Computed values

Within PET-MAD-S 1.6 (machine-learned potential), Cu2HfP2 [P-3m1] (at 4 GPa) (remark: without LO-TO splitting) is found to have an ω_max(Γ) of 381 1/cm.
hexagonal HfPdGa [P6̄m2] was studied in PET-OMAD-S (machine-learned potential) (remark: without LO-TO splitting), where its ω_max(Γ) equals 231 1/cm.
Within rigid-ion Morse (force field), hexagonal germania ((0001) plane strained biaxially by -1.5%) (remark: without LO-TO splitting) is found to have an ω_max(Γ) of 1038 1/cm. When unstrained GeO2 (P3121) is measured, the highest zone-centre phonon is 960 cm⁻¹ (Raman).
Within PBEsol, tetragonal B₃N₂As [I4̄m2] (remark: without LO-TO splitting) is found to have an ω_max(Γ) of 989 1/cm.
Within r2SCAN, orthorhombic Li₂PtO₂ [Immm] (remark: without LO-TO splitting) is found to have an ω_max(Γ) of 609 1/cm.
hexagonal RbBaSb [P6₃/mmc] was studied in MACE-MPA-0 (machine-learned potential) (remark: without LO-TO splitting), where its ω_max(Γ) equals 102 1/cm.
Within r²SCAN+D3(BJ), rhombohedral Ag₂TeI₆ [R3̄] (remark: without LO-TO splitting) is found to have an ω_max(Γ) of 152 1/cm.
Within r2SCAN, rhombohedral ZrRuSi₂ [R3̄m] (remark: without LO-TO splitting) is found to have an ω_max(Γ) of 383 1/cm.